Calculated properties

Q: What does HSE06 give for Tl4PbSe3 (space group I4/mcm)?
A: The computed minimum direct band gap is 0.20 eV.
When Tl4PbSe3 (tetragonal, P4/ncc) is measured, the band gap is 0.34 eV (single crystal, ellipsometry / UV-vis diffuse reflectance).

Task: estimate the PBE result for RaZn2Si2 (space group I4/mmm).
Answer: average volume per atom 21.7 Å³/atom